Simulation summary

[r²SCAN] SrPtSn in P213, No. 198: a = 6.992 Å, density ρ = 7.802 g/cm3, average nearest-neighbour interatomic distance = 2.811 Å
[r²SCAN] RhPdNi2Ge2 in P4mm, No. 99: a = 3.560 Å, c-axis length = 6.241 Å, density ρ = 9.908 g/cm3, average nearest-neighbour interatomic distance = 2.392 Å
[GGA-PBEsol] Zn6TeS5 in P31m, No. 157: a = 6.695 Å, c-axis length = 6.344 Å, density ρ = 4.587 g/cm3, average nearest-neighbour interatomic distance = 2.344 Å
[r²SCAN] Pd2Au2Al in I4/mmm: a = 2.930 Å, c-axis length = 18.21 Å, density ρ = 13.46 g/cm3, average nearest-neighbour interatomic distance = 2.696 Å
[GGA-PBEsol] Co2Pt in C2/m, No. 12, NSP calculation: a = 8.002 Å, b-axis length = 3.613 Å, c-axis length = 5.088 Å, density ρ = 14.84 g/cm3, average nearest-neighbour interatomic distance = 2.497 Å
[HSE] rock-salt yttrium(III) nitride in Fm-3m, No. 225, -1% equibiaxial strain in (111): a = 4.857 Å, density ρ = 5.968 g/cm3, average nearest-neighbour interatomic distance = 2.428 Å, shortest bond length from Y to its first coordination sphere = 2.428 Å, maximum first-shell Y–neighbour separation r_max = 2.428 Å, lattice strain perpendicular to the (111) planes = 0.462 % [expt.: unstrained YN (NaCl type, Fm-3m): a = 4.877 Å (296 K); unstrained YN (cubic, Fm-3m): density 5.9 g/cm³ (theoretical (fully dense) density)]
[r²SCAN+D3(BJ)] NbSn2Se6 in C2/m, No. 12, at 1.5 gigapascals: a = 13.56 Å, b-axis length = 3.675 Å, c-axis length = 8.967 Å, density ρ = 6.113 g/cm3, average nearest-neighbour interatomic distance = 2.630 Å, shortest bond length from Nb to its first coordination sphere = 2.588 Å
[GGA-PBEsol] CsPrS2 in R-3m, No. 166: a = 4.181 Å, c-axis length = 23.76 Å, density ρ = 4.680 g/cm3, average nearest-neighbour interatomic distance = 2.986 Å, shortest bond length from Cs to its first coordination sphere = 3.470 Å, maximum first-shell Cs–neighbour separation r_max = 3.470 Å [expt.: a = 4.232, c = 24.054 Å]
[r²SCAN] CaRhAs in P213, No. 198: a = 6.367 Å, density ρ = 5.607 g/cm3, average nearest-neighbour interatomic distance = 2.592 Å, shortest bond length from Ca to its first coordination sphere = 3.099 Å, maximum first-shell Ca–neighbour separation r_max = 3.905 Å
[HSE06+D3] hafnium trisulphide (HfS3) in P21/m, No. 11: a = 5.078 Å, b-axis length = 3.577 Å, c-axis length = 9.126 Å, density ρ = 5.542 g/cm3, average nearest-neighbour interatomic distance = 2.312 Å, β angle of the conventional unit cell = 96.86 ° [expt.: a = 5.114, b = 3.608, c = 8.974 Å (monoclinic ZrSe3-type, powder XRD, on the paper's own axes), density 5.7 g/cm³]
[r²SCAN] Sr3TiAl2O9 in P-3m1, No. 164, +3% uniaxial strain parallel to [0001]: a = 5.386 Å, c-axis length = 6.851 Å, density ρ = 4.908 g/cm3, average nearest-neighbour interatomic distance = 2.072 Å, shortest bond length from Sr to its first coordination sphere = 2.693 Å, maximum first-shell Sr–neighbour separation r_max = 2.790 Å
[HSE06+D3] tungsten(IV) selenide (WSe2) in P-6m2, No. 187, -3% equibiaxial strain in (0001): a = 3.168 Å, c-axis length = 20.50 Å, density ρ = 9.554 g/cm3, average nearest-neighbour interatomic distance = 2.497 Å, shortest bond length from W to its first coordination sphere = 2.497 Å, maximum first-shell W–neighbour separation r_max = 2.497 Å [expt.: unstrained WSe2 (hexagonal, P63/mmc): density 9 g/cm³]
[r²SCAN] Mg2Cu3SbO6 in R-3c, No. 167, -2.4% equibiaxial strain in (10-10): a = 5.388 Å, c-axis length = 33.63 Å, density ρ = 5.508 g/cm3, average nearest-neighbour interatomic distance = 1.861 Å, shortest bond length from Cu to its first coordination sphere = 1.811 Å, maximum first-shell Cu–neighbour separation r_max = 1.811 Å [expt.: unstrained Mg2Cu3SbO6 (R-3c): a = 5.344, c = 34.327 Å]
[r²SCAN] Cu4CdHgSn2Te8 in Amm2, No. 38, at 2 gigapascals: a = 8.747 Å, b-axis length = 8.729 Å, c-axis length = 12.22 Å, density ρ = 6.496 g/cm3, average nearest-neighbour interatomic distance = 2.610 Å, shortest bond length from Cu to its first coordination sphere = 2.546 Å
[r²SCAN] ordered W0.6Mo0.4 in Fmmm, No. 69, -0.75% uniaxial strain parallel to [001]: a = 3.170 Å, b-axis length = 4.503 Å, c-axis length = 22.17 Å, density ρ = 15.61 g/cm3, average nearest-neighbour interatomic distance = 2.724 Å, shortest bond length from W to its first coordination sphere = 2.722 Å
[HSE] SrCaTi4O10 in P1, No. 1: a = 5.683 Å, b-axis length = 5.711 Å, c-axis length = 7.364 Å, density ρ = 3.806 g/cm3, average nearest-neighbour interatomic distance = 1.868 Å, shortest bond length from Ti to its first coordination sphere = 1.764 Å